Simulation summary

Q: What does PBEsol give for CoScC in P4₂/mmc (AFM, alternating (100) planes) (remark: doubtful)?
A: The largest local spin magnetic moment μ_spin is 0.597 Bohr magnetons.

Q: What does PBEsol give for ZnSiO₃ ilmenite?
A: The theoretical direct gap Eg,dir is 4.077 eV.

Task: estimate the r2SCAN result for NiLaSb in P6₃/mmc ((101̄0) plane strained biaxially by +2.4%).
Answer: c-axis length 8.724 angstrom, density 7.263 g/cm^3, average distance from each atom to its closest neighbor 2.759 angstrom, min. Sb–1NN distance 2.533 angstrom, distance from Sb to its farthest first-shell neighbor 2.544 angstrom and out-of-plane strain ε⊥ for the (101̄0) orientation -2.457 %
Measurements on unstrained NiLaSb (P63/mmc) find a = 4.406, c = 8.396 Å (X-ray powder diffraction).

Q: What does HSE12s give for AlMg₃Pd₄ in P4/mmm (ordering with P4/mmm symmetry, 33% of pairs unlike)?
A: The electronic density of states near the Fermi level (within about 0.4 eV) is 0.296 states/eV per atom.

Task: estimate the HSE06 result for Rb₂TeBr₂Cl₂I₂ in C2/m.
Answer: length of lattice vector a 10.95 angstrom, unit-cell parameter b 11.32 angstrom, c-axis length 7.820 angstrom, density 3.673 g/cm^3, average distance from each atom to its closest neighbor 2.863 angstrom and angle β between the conventional lattice vectors a and c 133.1 deg

Q: What does PBEsol give for CoPd2PtTe6 in R-3 (at 2 GPa) (remark: doubtful)?
A: The electronic density of states near the Fermi level (within about 0.2 eV) is 0.471 states/eV per atom.

Q: What does r2SCAN give for CdNiLa₂O₆ in R3̄ (ordering with R3̄ symmetry, 50% of pairs unlike)?
A: The density is 7.022 g/cm^3, the average distance from each atom to its closest neighbor is 2.028 angstrom, the length of lattice vector a is 5.764 angstrom and the c-axis length is 26.87 angstrom.

Q: What does r2SCAN give for Ag₂Co₅Ir in Amm2 (ε = +1% along [001], all other strain components zero)?
A: The total magnetic moment per atom is 1.4 μB per atom.

Q: What does PBEsol give for Nb2Au4Cd3 in P-3m1?
A: The lowest zone-center optical phonon frequency (negative if imaginary) is 40.77 1/cm.

Q: What does SCAN+rVV10 give for HfRuFeGe in F-43m?
A: The volume is 14 Å3/atom.

Task: estimate the SevenNet-l3i5 (machine-learned potential) result for SnPbFe₂Mn₄ in P4̄m2 (remark: not the ground state; doubtful: it relaxed to a cell whose proportions differ from the given one's by over 8%).
Answer: lowest zone-center optical phonon frequency (negative if imaginary) 78.46 1/cm

Task: estimate the vdW-DF3-opt1 result for In₄AuCuSr₂ in Amm2 (remark: doubtful).
Answer: electronic density of states near the Fermi level (within about 0.2 eV) 0.435 states/eV per atom

Q: What does rev-vdW-DF2 give for YLiI₄ in P2₁/m?
A: The energy per atom referenced to the P2/m atomic arrangement is 72.19 meV per atom.

Q: What does MACE-MPA-0 (machine-learned potential) give for Fe8Li3ZnGe4 in I4/mmm?
A: The heat of formation is 0.1 eV atom⁻¹.

Q: What does PBEsol give for CdAu₂GeTe₄ in Amm2?
A: The volume is 31 Å3/atom.

Q: What does r2SCAN+D3(BJ) give for SnS₂ in R3̄m (under 3 GPa)?
A: The dilatation ΔV/V is -7.492 %.

Q: What does LDA (VWN) give for ZnO (+1.5% shear deformation between [112̄0] and [11̄00])?
A: The theoretical band-gap energy is 0.7 eV.
Measurements on unstrained ZnO (P63mc) find a band gap of 3.4 eV.

Task: estimate the PET-OMat-S (machine-learned potential) result for AlCoRuMo in Pmmm (remark: without LO-TO splitting).
Answer: highest Γ-point phonon frequency 353 1/cm

Task: estimate the PET-OMAD-S+D3(BJ) (machine-learned potential) result for AuRbSe in Cmcm (under biaxial strain of +2% in the (001) plane, other dimensions fixed).
Answer: strain energy per atom 3.646 meV per atom and ⟨σ∥⟩ (tension positive) 0.951 GPa

Q: What does N12 give for SnPb₄S₃Se₂ in I4/mmm ([110] axis strained uniaxially by +2%)?
A: The theoretical band-gap energy is 0.3 eV.

Q: What does PBEsol give for Föppl-structure LiO ([11̄00] axis strained uniaxially by +0.75%)?
A: The median optical excitation energy is 9.263 eV, the strain energy per atom is 0.110 meV per atom and the uniaxial normal stress (compression negative) is 1.132 GPa.

Task: estimate the PET-OMat-S (machine-learned potential) result for PdAu₅ in P4/mmm.
Answer: heat of formation -0.1 eV atom⁻¹

Task: estimate the HSE06 result for La2Fe4AsPN2 in Amm2 (spins ferromagnetic) (remark: doubtful: it relaxed to a cell whose proportions differ from the given one's by over 8%).
Answer: heat of formation -0.8 eV atom⁻¹

Q: What does PET-OMat-S (machine-learned potential) give for In₄Pd₅Ni in C2/m (lattice parameters set to NiAu₅In₄ values)?
A: The B0 is 56 GPa.